compound, symmetry, system, measured, method, remark, result
B20 BeAu, -, -, volume = 12.71 Å³/atom (diffraction), PBEsol, -, cell volume per atom 13 A^3/atom
monoclinic SnHf₃Se₃S₅, "Cm, no. 8", -, -, PBE, doubtful: it includes the strain energy of another functional's geometry, heat of formation -1.2 eV per atom
trigonal AlB₂P₂As, "P3m1, no. 156", -, -, PBE+D3(BJ), -, harmonic average of the effective mass of holes over crystal directions 0.333 m₀
hcp rhodium(112̄0), -, 5.5 Å film, -, PBEsol, doubtful: it includes the strain energy of another functional's geometry, surface energy γ 2.9 J/m^2
cubic perovskite barium zirconate, -, "lithium substitutional on barium (LiBa), 1 in 7", -, LDA, doubtful: the result may have an error that comes from the set-up or the analysis, mean distance between the dopant and its 12 nearest neighbours 2.804 angstrom
monoclinic ZnPtZr₄(100), "C2/m, no. 12", 21.7 Å film, -, LDA, -, N(E) within ~0.2 eV of EF 1.038 states/eV per atom
hcp yttrium(112̄0), "P6₃/mmc, no. 194", 9.0 Å film, -, LDA, -, N(E) within ~0.2 eV of EF 1.861 states/eV per atom
In2SbAs, P-4m2, -, -, PBE, -, volumetric mass density 5.363 g/cm³; mean NN distance 2.749 angstrom; mean bond length at the Sb site for 4-fold coordination 2.840 angstrom; mean bond length at the As site for 4-fold coordination 2.718 angstrom
Al2CS, R-3m, -, -, PBE, -, N(E) within ~0.4 eV of EF 0.053 states/eV per atom
trigonal ordered CdS₀.₂₅Se₀.₇₅, "P3m1, no. 156", "neutral sulfur vacancy (VS), 32-atom cell, from the pure elements", -, vdW-DF-C09, doubtful: it includes the strain energy of another functional's geometry, formation energy 3.4 eV
CsCl-type RuHf(110), -, 13.6 Å film, -, vdW-DF-cx, -, N(E) within ~0.2 eV of EF 0.533 states/eV per atom
diamond (carbon), -, "neutral interstitial carbon (Cᵢ), 54-atom cell, from the pure elements", -, PBE, doubtful, formation energy 12.2 eV
monoclinic AlB₄P₅, "Cm, no. 8", "neutral boron vacancy (VB) (site 3 of 4), 30-atom cell", -, PBE, -, mean outward relaxation of the nearest neighbours around the defect -0.043 angstrom; displacement d_max of the most displaced host atom 0.192 angstrom
monoclinic ZrO2, P21/c, -, band gap = 5.5 eV, PBE0@PBE, -, calculated band gap 6.3 eV
cubic copper (Cu), "Fm3̄m, no. 225", "(001) face, 10.7 Å film", "Cu (fcc, Fm-3m): mean surface energy = 1.75 J/m²", PET-OMAD-S (machine-learned potential), -, surface energy γ 1.9 J/m^2
rhombohedral Ni₃Ti₃O₈, "R3̄m, no. 166", -, -, PBEsol, -, heat of formation -2.1 eV per atom